{"compound": "LiVC2O6", "space_group": "R-3, #148", "method": "PBEsol", "DOS near E_F (about ±0.2 eV) [states/eV per atom]": 0.524, "spin polarization ratio near the Fermi energy [%]": 100, "arithmetic mean of the Voigt and Reuss shear moduli [GPa]": 43.44, "Young's modulus E in the Hill approximation [GPa]": 109.5, "C11 [GPa]": 190.4, "C12 [GPa]": 50.36}
{"compound": "FeNbF6", "space_group": "Fm-3m, #225", "method": "rVV10", "DOS near E_F (about ±0.2 eV) [states/eV per atom]": 0.663, "spin polarization ratio near the Fermi energy [%]": -100, "arithmetic mean of the Voigt and Reuss shear moduli [GPa]": 23.31, "Young's modulus E in the Hill approximation [GPa]": 63.81, "C11 [GPa]": 155.7, "C12 [GPa]": 43.62}
{"compound": "V4RhPt", "space_group": "F-43m, #216", "method": "r²SCAN", "DOS near E_F (about ±0.2 eV) [states/eV per atom]": 0.833}
{"compound": "PtAuSb2", "space_group": "P-3m1", "method": "WC", "DOS near E_F (about ±0.2 eV) [states/eV per atom]": 0.431, "⟨v_F⟩ [10⁵ m/s]": 6.756}
{"compound": "Fe2Mn3Pt", "space_group": "P-3m1, #164", "system": "-2.4% biaxial strain in the (0001) plane", "method": "PBEsol", "DOS near E_F (about ±0.2 eV) [states/eV per atom]": 0.847, "spin polarization ratio near the Fermi energy [%]": 69.57, "maximum site-projected spin moment [μ_B]": 2.530, "avg. in-plane stress (+ = tension) [GPa]": -12.37}
{"compound": "Ti3HfC4", "space_group": "Cmmm, #65", "method": "HSE06", "DOS near E_F (about ±0.2 eV) [states/eV per atom]": 0.095}
{"compound": "rhombohedral Cr2Se3", "space_group": "R-3", "expt.": "ordered moment 2.6 μB (for Cr, 6.5 K, quoted from the magnetic structure study of Adachi et al.)", "method": "optB86b-vdW", "DOS near E_F (about ±0.2 eV) [states/eV per atom]": 0.209, "spin polarization ratio near the Fermi energy [%]": 88.67, "maximum site-projected spin moment [μ_B]": 2.966}
{"compound": "CuCo4", "space_group": "I4/m, #87", "method": "r²SCAN", "DOS near E_F (about ±0.2 eV) [states/eV per atom]": 0.753, "spin polarization ratio near the Fermi energy [%]": -66.47, "maximum site-projected spin moment [μ_B]": 1.843}
{"compound": "NiInGaTe4", "space_group": "I-4, #82", "method": "LDA", "DOS near E_F (about ±0.2 eV) [states/eV per atom]": 0.808}
{"compound": "WCoPt2", "space_group": "P4/mmm", "method": "PBEsol", "remark": "not the ground state", "DOS near E_F (about ±0.2 eV) [states/eV per atom]": 1.365, "⟨v_F⟩ [10⁵ m/s]": 2.490, "spin polarization ratio near the Fermi energy [%]": 19.49, "maximum site-projected spin moment [μ_B]": 0.358, "magnetocrystalline anisotropy energy (positive for an easy axis) [meV/atom]": 0.208, "MAE density (easy axis if positive) [MJ/m³]": 2.403}
{"compound": "FeGa6Ge2", "space_group": "P-62m, #189", "method": "LDA", "DOS near E_F (about ±0.2 eV) [states/eV per atom]": 0.369}
{"compound": "Sr6In2O", "space_group": "Fm-3m, #225", "system": "-1% uniaxial strain along [111]", "method": "r²SCAN", "DOS near E_F (about ±0.2 eV) [states/eV per atom]": 1.121, "E(ε) − E(0) [meV/atom]": 0.542, "uniaxial stress (tension positive) [GPa]": -0.531}
{"compound": "SrAuCu4", "space_group": "P-6m2, #187", "method": "r²SCAN", "DOS near E_F (about ±0.2 eV) [states/eV per atom]": 0.415}
{"compound": "SnGePb4", "space_group": "Cm, #8", "system": "at 2 GPa", "method": "r2SCAN+D3(BJ)", "DOS near E_F (about ±0.2 eV) [states/eV per atom]": 0.177}
{"compound": "CrVZrN3", "space_group": "P3m1, #156", "system": "+0.75% biaxial strain in the (0001) plane", "method": "PBEsol", "DOS near E_F (about ±0.2 eV) [states/eV per atom]": 0.477, "spin polarization ratio near the Fermi energy [%]": -4.25, "maximum site-projected spin moment [μ_B]": 2.257, "magnetocrystalline anisotropy energy (positive for an easy axis) [meV/atom]": 0.003, "MAE density (easy axis if positive) [MJ/m³]": 0.047, "M_orb for the most magnetic atomic species [μ_B]": -0.024}
{"compound": "SrAs", "space_group": "C2/m, #12", "method": "optPBE-vdW", "remark": "doubtful: the average over energy may be far from the value at the Fermi level itself, and can even change the other way", "DOS near E_F (about ±0.2 eV) [states/eV per atom]": 0.612}